DFT-r2SCAN predicts that orthorhombic Mg-Ti-Nb-Sn compound MgTiNbSn (Ama2) has an atomic volume of 19.0 A^3/atom.

DFT-PBE gives Gd2Mg3Au5 (I4/m) an atomic volume of 20.8 A^3/atom.

DFT-HSE06 predicts that tetragonal K₂Ba₂OTe₂ (I4/mmm) has an atomic volume of 36.3 A^3/atom.

r2SCAN+rVV10 predicts that trigonal La₂O₂Te (P-3m1) has an atomic volume of 22.4 A^3/atom. In experiments on La2O2Te (I4/mmm), the volume is 22.26 Å³/atom (diffraction).

DFT-r2SCAN gives rhombohedral Li-Ga compound Li₃Ga₇ (R-3m) an atomic volume of 17.5 A^3/atom.

DFT-r2SCAN gives NaAlThO4 (I4mm) an atomic volume of 11.7 A^3/atom.

DFT-PBE gives cubic barium zirconium tin oxide (Ba₂ZrSnO₆) (Fm-3m) an atomic volume of 14.8 A^3/atom.

r2SCAN+rVV10 gives tetragonal potassium hafnium manganese arsenide (K₄HfMn₂As₄) (I-42m) an atomic volume of 27.8 A^3/atom.

r2SCAN+rVV10 gives monoclinic Tl₂PdI₄Cl₂ (Pc) an atomic volume of 32.5 A^3/atom.

DFT-r2SCAN gives monoclinic lithium gadolinium tungsten boride (LiGdW₂B₆) (Pm) an atomic volume of 11.0 A^3/atom.

r2SCAN+rVV10 predicts that monoclinic Ge₄AsPS₄ (C2/m) has an atomic volume of 21.5 A^3/atom.

DFT-r2SCAN predicts that Cs3SrTlPb3 (P21/m) has an atomic volume of 47.9 A^3/atom.

DFT-r2SCAN gives LiGeSiN3 (Cc) an atomic volume of 10.3 A^3/atom.

DFT-HSE06 predicts that insoluble anhydrite (CaSO₄) has an atomic volume of 12.9 A^3/atom. When CaSO4 (Cmcm) is measured, the volume is 12.72 Å³/atom (diffraction).

DFT-r2SCAN predicts that CaGaGe (P63/mmc) has an atomic volume of 22.1 A^3/atom. In the lab, it shows a volume of 22.31 Å³/atom (diffraction).

DFT-PBE predicts that half-Heusler TiNiSi (non-spin-polarized) has an atomic volume of 14.5 A^3/atom. Experimentally, TiNiSi (Pnma) has a volume of 13.19 Å³/atom (diffraction).

DFT-r2SCAN gives tetragonal rubidium zirconium fluoride (Rb₃Zr₂F₁₁) (I4/mmm) an atomic volume of 19.9 A^3/atom.

r2SCAN+rVV10 gives cubic cobalt chloride (CoCl) (Fm-3m) an atomic volume of 15.3 A^3/atom.

DFT-PBE predicts that AgAuF7 (Imma) has an atomic volume of 18.4 A^3/atom.

r2SCAN+rVV10 gives monoclinic potassium platinum selenide (K₂PtSe₆) (C2/c) (non-spin-polarized) an atomic volume of 29.8 A^3/atom.

DFT-r2SCAN gives cubic gadolinium oxide (GdO) (Fm-3m) an atomic volume of 14.5 A^3/atom.

r2SCAN+rVV10 gives hexagonal ordered TaSe₀.₅S₁.₅ (P-6m2) an atomic volume of 20.2 A^3/atom.

DFT-PBE gives hexagonal calcium aluminum germanide (CaAlGe) (P-6m2) an atomic volume of 23.1 A^3/atom.

DFT-r2SCAN predicts that hexagonal Ta-Os-Ir compound Ta₂Os₃Ir₃ (P6₃/mmc) has an atomic volume of 14.8 A^3/atom.